DFT results

Ga4PAs3 (space group #7) by r²SCAN -> theoretical minimum direct energy gap 1.342 eV; vs experimental value: Ga4PAs3 (alloy, F-43m): band gap = 1.72 eV (film, photoluminescence)
ZrO2 (space group Pca21) by HSE06@PBE -> theoretical minimum direct energy gap 6.070 eV; vs experimental value: ZrO2 (monoclinic, P21/c): smallest direct gap = 5.3 eV (electron energy loss spectroscopy)
CaSc2Sn2 (space group #99) by HSE06 (remark: doubtful: the step to a band edge, which was taken from another method's bands, may not hold here) -> theoretical minimum direct energy gap 0.598 eV
Cd3SSe2 (space group R3), +3% biaxial strain in the (0001) plane by PBEsol+D3 -> theoretical minimum direct energy gap 0.515 eV
Sr3AlNbO7 (space group #107), +0.5% biaxial strain in the (001) plane by HSE06@PBE -> theoretical minimum direct energy gap 2.631 eV
GaAlN2 (space group #160), +3% biaxial strain in the (11-20) plane by HSE06@PBE -> theoretical minimum direct energy gap 3.402 eV
ZrGeO4 (space group Pmn21), +3% biaxial strain in the (100) plane by r²SCAN -> theoretical minimum direct energy gap 2.274 eV
Mg3P2 (space group Pn-3m) by HSE06 -> theoretical minimum direct energy gap 1.870 eV; vs experimental value: Mg3P2 (Ia-3): band gap = 1.6 eV (approximate value)
Cd4SeTe3 (space group #160), +1% biaxial strain in the (10-10) plane by PBEsol -> theoretical minimum direct energy gap 0.217 eV
Li2PNbS6 (space group #146) by PBE0@PBE -> theoretical minimum direct energy gap 2.318 eV
4H-SnSe2 by HSE06 -> theoretical minimum direct energy gap 1.109 eV; vs experimental value: SnSe2 (phase not stated): smallest direct gap = 1.97 eV (single crystal, 77 K, allowed direct transitions, n-type, optical absorption)
HfZrTiO6 (space group #156) by r²SCAN -> theoretical minimum direct energy gap 2.447 eV
alpha-Ge3N4, +2% biaxial strain in the (0001) plane, other dimensions held by HSE06@PBE -> theoretical minimum direct energy gap 3.185 eV
Sn3S4Se2 (space group #12), C2/m order with 39% unlike pairs by HSE06+D3(BJ) (remark: doubtful: the k-points may have missed a band edge, or a crossing of bands) -> theoretical minimum direct energy gap 1.780 eV
Sr3P4 (space group Fdd2) by HSE06@PBE -> theoretical minimum direct energy gap 1.702 eV
InGaAlN3 (space group Imm2) by HSE06@PBE -> theoretical minimum direct energy gap 2.345 eV